Calculations on bismuth(III) sulfide (R-3m) with r²SCAN+D3(BJ) yield a volume of 26.1 Å³ per atom. When Bi2S3 (Pnma) is measured, the volume is 24.91 Å³/atom (diffraction).